Calculated properties

LuCuSe2 (C2/m) was studied in DFT (r2SCAN), where its volume equals 22 Å³/atom. Within hybrid DFT (HSE06), LiIrBiAsO6 (#146) is found to have a shear modulus (Hill average) of 49.55 GPa, a Young's modulus (Hill average) of 128.0 GPa, an elastic constant C11 of 267.1 GPa, an elastic constant C12 of 121.4 GPa, an elastic constant C13 of 50.79 GPa and an elastic constant C33 of 96.52 GPa. Cd4HgS4Te (#44) ((001) biaxial strain, ε∥ = +2%, ε⊥ = 0) was studied in DFT (r2SCAN), where its lowest optical phonon at the zone centre (negative if imaginary) equals 29.15 cm⁻¹. ZnN2F2 (#12) (under an applied pressure of 2 GPa) was studied in r²SCAN+D3(BJ), where its computed smallest direct gap equals 5.712 eV. AuCu3 (#47) was studied in SCAN, where its density of states within about 0.2 eV of the Fermi level equals 0.277 states/eV per atom and its mean Fermi velocity equals 9.747 10⁵ m/s. Within rev-vdW-DF2, ordered Ge0.5Sn0.5O2 (#14) (remark: doubtful: it includes the strain energy of another functional's geometry) is found to have a formation energy of -1.8 eV/atom. Within PET-MAD-S 1.6 (machine-learned potential), ordered Be2Zr0.5Ti0.5 (#71) (biaxial ε∥ = +0.5%, (001) plane) is found to have a volume of 13 Å³/atom. Within PET-OMAD-S (machine-learned potential), Ta3VW4 (P4/mmm) is found to have an elastic constant C44 of 55.34 GPa, a Poisson's ratio (Hill average) of 0.379, a longitudinal speed of sound in a polycrystal of 4.283 km/s, a transverse speed of sound in a polycrystal of 1.892 km/s and an elastic Debye temperature of 252.5 K. Ge2Si (#119) ([001]–[110] shear strain: +1.5%) was studied in B1WC, where its computed smallest direct gap equals 1.104 eV. Cd3Hg2Zn3S8 (#156) (biaxial ε∥ = -1%, (0001) plane) was studied in Stillinger-Weber (force field) (remark: without LO-TO splitting), where its highest zone-center phonon frequency equals 451 cm-1. Within DFT (PBEsol), SnGe7Si4 (#156) (remark: without LO-TO splitting) is found to have a highest zone-center phonon frequency of 384 cm-1. Ca4SnP (#123) was studied in MS2, where its volume equals 31 Å³/atom. HfMoGe (#62) (biaxial ε∥ = -1%, (010) plane) was studied in hybrid DFT (HSE06), where its density of states within about 0.4 eV of the Fermi level equals 0.314 states/eV per atom, its energy relative to the unstrained cell equals 2.789 meV/atom and its mean in-plane stress, positive in tension equals -2.715 GPa. SiC (C2/m) (-3.6% uniaxial strain along [100]) was studied in PET-OMat-S (machine-learned potential), where its volume equals 11 Å³/atom. Experiment gives unstrained SiC (R3m) a volume of 10.35 Å³/atom (diffraction). Ti2Pd2NiCuZn2 (P-4m2) was studied in DFT (PBEsol), where its density of states within about 0.2 eV of the Fermi level equals 0.771 states/eV per atom, its shear modulus (Hill average) equals 39.41 GPa, its Young's modulus (Hill average) equals 109.6 GPa, its elastic constant C11 equals 251.8 GPa, its elastic constant C12 equals 90.24 GPa and its elastic constant C13 equals 158.8 GPa. SiGeC3 (Cm) was studied in DFT (r2SCAN), where its mean electron effective mass equals 0.49 m_e. Within r²SCAN+rVV10, Ti2TaAl5 (#47) is found to have a volume of 16 Å³/atom. MoAl5 (#182) was studied in DFT (r2SCAN), where its computed band gap equals 0.0 eV. Within DFT (r2SCAN), HfPt2Au (#123) (fixed HfPt2Ni cell) is found to have a density of states within about 0.2 eV of the Fermi level of 0.967 states/eV per atom, a mean Fermi velocity of 2.247 10⁵ m/s, a Drude plasma energy (mean over directions) of 3.385 eV, a Drude plasma energy (in the basal plane) of 2.866 eV, a Drude plasma energy (along c) of 4.236 eV and a resistivity times mean free path, ρλ (mean over directions) of 12.22 10⁻¹⁶ Ω m². Within DFT (PBEsol), Hf2CP (#194) is found to have a volume of 15 Å³/atom. Within WC, RbLi2Sb (#166) is found to have a hole mass (harmonic mean over directions) of 0.287 m_e, a shear modulus (Hill average) of 13.34 GPa, a Young's modulus (Hill average) of 31.89 GPa, an elastic constant C11 of 60.97 GPa and an elastic constant C12 of 8.94 GPa. Within rev-vdW-DF2, GaSc3InN5 (#44) (remark: doubtful: it includes the strain energy of another functional's geometry) is found to have a formation energy of -1.2 eV/atom. Within DFT (r2SCAN), InGa3PSb2As (Pmm2) (-3% uniaxial strain along [001], other dimensions held) is found to have an energy relative to the unstrained cell of 7.288 meV/atom and a uniaxial stress, positive in tension of -2.978 GPa. NaLiTeO4 (#82) (+2.4% [110] uniaxial strain) was studied in hybrid DFT (HSE06) (remark: doubtful: two programs disagree under PBEsol), where its lattice constant c equals 7.938 Å. ordered Mg0.2Zn0.8S (#82) was studied in DFT (r2SCAN), where its static dielectric constant equals 8. Within DFT (PBEsol), InAl4N2P3 (#160) (biaxial ε∥ = +2%, (10-10) plane) is found to have a lowest optical phonon at the zone centre (negative if imaginary) of 57.80 cm⁻¹. Within WC, hexagonal iron germanide (#191) (biaxial ε∥ = +3%, (10-10) plane) is found to have a density of states within about 0.2 eV of the Fermi level of 0.873 states/eV per atom, a spin polarisation near the Fermi level of -34.33 % and a largest spin moment on one atom of 1.718 μB. Measurements on unstrained FeGe (P6/mmm) find an ordered moment of 1.6 μB (single crystal, for Fe, 4.2 K, single-crystal neutron diffraction). Within optB88-vdW, TiTa2Sb (#131) is found to have a density of states within about 0.2 eV of the Fermi level of 1.155 states/eV per atom. SnGe2C (#160) (biaxial ε∥ = +2%, (0001) plane) was studied in v2-sregTM, where its density of states within about 0.2 eV of the Fermi level equals 0.057 states/eV per atom. SnMgSeTe (#186) was studied in rVV10, where its bulk modulus equals 30 GPa. Within r²SCAN+D3(BJ), alpha-lithium oxide ([001]–[110] shear strain: +4.5%) is found to have an energy relative to the unstrained cell of 3.408 meV/atom and a shear stress of 3.132 GPa. Within DFT-LDA, Sr2CdAsSb (#36) is found to have a volume of 29 Å³/atom.